First-principles data

B3LYP run on PtPb in P63/mmc finished: formation enthalpy = -0.41 eV/atom [measured: formation enthalpy -69.39 kJ/mol (high-temperature direct synthesis calorimetry)]
optB88-vdW run on Ru3Ba4O10 in #64 (remark: in its own antiferromagnetic order) finished: magnetic moment = 0.00 μB/atom
vdW-DF2 run on BaV2O8Se in #62 finished: unit-cell parameter a = 14.244 Å, unit-cell parameter b = 5.512 Å, unit-cell edge length c = 9.293 Å [measured: a = 13.929, b = 5.379, c = 8.985 Å (296 K, diffraction, on the paper's own axes)]
LDA run on o-SiP finished: theoretical Eg (direct) = 1.07 eV [measured: band gap 1.71 eV]
PBE+D3 run on 8H hexagonal perovskite Ta3Ba4LiO12 (remark: of the electrons alone, at long wavelengths) finished: real part of the refractive index = 2.16, refractive index anisotropy (Δn) = 0.0666
r2SCAN run on CrSi in #198 finished: spin magnetic moment of Cr = 2.05 μB
r2SCAN run on tetragonal KO2 in I4/mmm finished: spin magnetic moment of O = 0.32 μB
PBE0 run on zinc blende SiC finished: formation enthalpy = -0.28 eV/atom [measured: formation enthalpy -65.3 kJ/mol (β, cubic, 298 K)]
PBE run on CsTmZnTe3 in Cmcm finished: mean atomic volume = 37.0 A^3/atom [measured: volume 34.86 Å³/atom (153 K, diffraction)]
HSE06+D3 run on CuBiOSe in #129 finished: theoretical bandgap energy = 1.28 eV [measured: band gap 0.82 eV (powder, infrared diffuse reflectance)]
r2SCAN+D3 run on perovskite CoRbF3 (remark: in its own antiferromagnetic order) finished: magnetic moment = 0.00 μB/atom
HSE06+D3 run on Ga2Au in #225 finished: formation enthalpy = -0.20 eV/atom
LAK run on Fe2GeO4 in Fd-3m finished: spin magnetic moment of Fe = 3.55 μB [measured: ordered moment 4.05 μB (for Fe, 1.8 K, neutron powder diffraction)]
PBE+U run on W2BiEuO9 in #62 finished: theoretical bandgap energy = 0.00 eV
rev-vdW-DF2 run on defect chalcopyrite In2ZnTe4 finished: formation enthalpy = -0.33 eV/atom
BLYP run on VErO4 in #141 finished: unit-cell parameter a = 7.194 Å, unit-cell edge length c = 6.339 Å [measured: a = 7.1, c = 6.28 Å (powder XRD)]
r2SCANh run on marshite (CuI) (remark: without LO-TO splitting) finished: highest-frequency Γ mode without LO–TO splitting = 128 cm-1 [measured: highest zone-centre phonon 133.3 cm⁻¹ (zinc blende (gamma), single crystal, 10 K, first-order Raman scattering)]
r2SCAN-L run on orthorhombic ZnGeN2 in Pna21 finished: mean atomic volume = 11.5 A^3/atom [measured: volume 11.40 Å³/atom (diffraction)]
rVV10 run on orthorhombic GeS in Pnma finished: unit-cell parameter a = 10.762 Å, unit-cell parameter b = 3.726 Å, unit-cell edge length c = 4.412 Å [measured: a = 10.47, b = 3.64, c = 4.3 Å (295 K, on the paper's own axes)]
PBE0 run on AlCuTe2 in #122 finished: unit-cell parameter a = 6.071 Å, unit-cell edge length c = 11.992 Å [measured: a = 5.964 Å (chalcopyrite)]
MS2 run on NaSi3BO8 in P-1 finished: C33 = 118 GPa, C44 = 59.8 GPa, C66 = 38.5 GPa
PBE run on Ti2SrBaO6 in #225 finished: mean atomic volume = 12.6 A^3/atom
r2SCAN run on cubic BAs finished: unit-cell parameter a = 4.786 Å [measured: a = 4.777 Å]
G0W0 from PBE run on columbite Nb2CaO6, geometry: r2SCAN finished: theoretical bandgap energy = 5.69 eV
r2SCAN0 run on rock salt LiCl (remark: without LO-TO splitting) finished: highest-frequency Γ mode without LO–TO splitting = 194 cm-1 [measured: LiCl (Fm-3m): highest zone-centre phonon 201 cm⁻¹ (film, far-infrared transmission)]
HSE06 run on monoclinic CdSiO3 finished: mean atomic volume = 12.8 A^3/atom [measured: volume 12.62 Å³/atom (293 K, diffraction)]
HSE06 run on Th3P4-type Nd3Te4 (remark: 4f moments left out) finished: magnetic moment = 0.00 μB/atom
HSE06+D3 run on CrCl2 in #58 (remark: D3 may have made this false) finished: mean atomic volume = 21.8 A^3/atom [measured: volume 23.00 Å³/atom (diffraction)]
HSE06 run on Ag8SiS6 in Pna21 finished: unit-cell parameter a = 15.154 Å, unit-cell parameter b = 7.542 Å, unit-cell edge length c = 10.655 Å [measured: a = 15.058, b = 7.436, c = 10.541 Å (298 K, powder XRD, on the paper's own axes)]
optB86b-vdW run on K2Mn(SO4)2·2H2O in P-1 finished: formation enthalpy = -1.55 eV/atom [measured: K2Mn(SO4)2(H2O)2 (phase not stated): formation enthalpy -743.7 kcal/mol, or -1.697 eV/atom (298 K)]
PBE run on C15 Ni2Sc finished: magnetic moment = 0.00 μB/atom
r2SCAN run on Cu4YBa2O8 in #65 finished: E_coh = 4.98 eV/atom